Compound & Symmetry & System & Method & Remark & Result & measured \\
\hline
Sn2PbSi5 & Cmm2 & -1% biaxial strain in the (001) plane & DFT (PBEsol) & - & volume 25 A^3/atom & - \\
InBPSb & R3m, No. 160 & P = 3 GPa & MACE-MPA-0 (machine-learned potential) & - & volume 21 A^3/atom & - \\
BAlP$_{2}$ & R3m, No. 160 & - & PBE+D3(BJ) & - & volume 16 A^3/atom & - \\
BaPbHf2O6 & Pmm2 & - & DFT (PBEsol) & - & calculated density 9.255 g/cm³; average distance from each atom to its closest neighbor 2.183 Å; unit cell dimension a 4.148 Å; lattice constant b 8.286 Å; lattice parameter c 4.163 Å; average distance from the Hf site to its 6 nearest neighbors 2.080 Å & - \\
Ba$_{2}$TiPbO$_{6}$ & P4/mmm, No. 123 & - & DFT (PBE) & - & calculated density 7.024 g/cm³; average distance from each atom to its closest neighbor 2.207 Å; unit cell dimension a 4.206 Å; lattice parameter c 8.363 Å; average distance from the Pb site to its 6 nearest neighbors 2.153 Å & - \\
Sr$_{2}$TiPbO$_{6}$ & P4/mmm, No. 123 & - & DFT (PBE) & - & elastic stiffness c33 248.6 GPa; elastic stiffness c44 65.04 GPa & - \\
WMo$_{2}$VS$_{8}$ & Pmm2, No. 25 & +4.5% (001) biaxial strain & DFT (PBEsol) & - & electronic density of states near the Fermi level (within about 0.4 eV) 0.252 states/eV per atom & - \\
NiSnAs2 & R3m & -2% uniaxial strain along [11-20] & DFT (PBE) & - & electronic density of states near the Fermi level (within about 0.2 eV) 0.617 states/eV per atom; Fermi velocity averaged over the Fermi surface 5.182 10⁵ m/s; strain energy 1.303 meV atom⁻¹; axial stress under uniaxial loading (tensile positive) -0.931 GPa & - \\
Ga$_{2}$NP & P3m1, No. 156 & -1% (0001) biaxial strain & WC & - & electronic density of states near the Fermi level (within about 0.2 eV) 0.091 states/eV per atom & - \\
Cd$_{2}$PbGeAs$_{4}$ & I$\bar{4}$, No. 82 & - & PET-OMat-S (machine-learned potential) & - & ΔE$_{f}$ 0.0 eV per atom & - \\
zinc-blende gallium arsenide & F$\bar{4}$3m, No. 216 & shear strain of +2.25% between the [110] and [001] directions & DFT (PBE) & doubtful: the gap is so narrow that the bands may be crossed or inverted & calculated band gap 0.1 eV & unstrained GaAs (zincblende, F-43m): band gap = 1.42 eV (300 K, spectroscopic ellipsometry) \\
Sc$_{2}$InP$_{3}$ & P$\bar{6}$m2, No. 187 & P = 5 GPa & r2SCAN meta-GGA & - & volume 19 A^3/atom & - \\